Computed values

HISS gives intermetallic PdAgNiSn2 [P3m1] an atomic volume of 18 Å³/atom. In experiments on unstrained MgTe (P63mc), the volume is 33.00 Å³/atom (diffraction). GGA-PBEsol predicts that magnesium telluride (MgTe) [F-43m] (-2.4% [001] uniaxial strain) has an atomic volume of 33 Å³/atom. BEEF-vdW predicts that Y6CN2O3 [C2/m] has an atomic volume of 15 Å³/atom. LDA gives Rh2ZnGe [P4/mmm] an atomic volume of 13 Å³/atom. SevenNet-0 (machine-learned potential) predicts that BiSc2AlN4 [Pmmm] has an atomic volume of 12 Å³/atom. MS0 predicts that Co2Sn3Pb [Fmm2] has an atomic volume of 18 Å³/atom. r²SCAN gives the tantalum titanium carbide TaTiC2 [Pmmn] an atomic volume of 11 Å³/atom. TM gives the strontium gallium tantalum oxide SrGaTaO5 [C2/c] an atomic volume of 14 Å³/atom. GGA-PBEsol gives intermetallic ScAu4 [I4/m] an atomic volume of 17 Å³/atom. HSEsol predicts that ordered In0.6Al0.4As0.4Sb0.6 [R3m] has an atomic volume of 29 Å³/atom. vdW-DF2 predicts that Rb2KTeH [P4/mmm] has an atomic volume of 35 Å³/atom. Experimentally, P (Cmce) has a volume of 19.03 Å³/atom (293 K, diffraction). optPBE-vdW gives black P [Cmce] an atomic volume of 21 Å³/atom. HSE gives ordered W0.8Mo0.2 [P-1] an atomic volume of 16 Å³/atom. r²SCAN gives ZrNb2Mo [Cmmm] an atomic volume of 19 Å³/atom. GGA-PBEsol predicts that Pb2CuS3 [Immm] has an atomic volume of 22 Å³/atom. GGA-PBEsol gives the tantalum carbide Ta3C2 [P-3m1] an atomic volume of 13 Å³/atom. GGA-PBEsol predicts that Ca2La4Co3Ni [Cm] has an atomic volume of 25 Å³/atom. PET-OMat-S (machine-learned potential) gives ordered Sr0.25Ca0.75Cl2 [Pm-3m] an atomic volume of 26 Å³/atom. r2SCAN+rVV10+SOC gives the hafnium molybdenum platinum sulfide HfMoPtS6 [P3m1] an atomic volume of 20 Å³/atom. r2SCAN+SOC gives intermetallic Ti2Mo [Fmmm] an atomic volume of 16 Å³/atom. rev-vdW-DF2 predicts that 3R-MoSSe [R3m] (external pressure of 2 GPa) has an atomic volume of 18 Å³/atom. When Cu (Fm-3m) is measured, the volume is 11.60 Å³/atom (diffraction). LAK predicts that 4H-copper [P6_3/mmc] has an atomic volume of 12 Å³/atom. r2SCAN+rVV10 predicts that intermetallic Ir2NiCoAl4 [Cmmm] has an atomic volume of 12 Å³/atom. HSE predicts that intermetallic TiMo3 [Immm] has an atomic volume of 15 Å³/atom.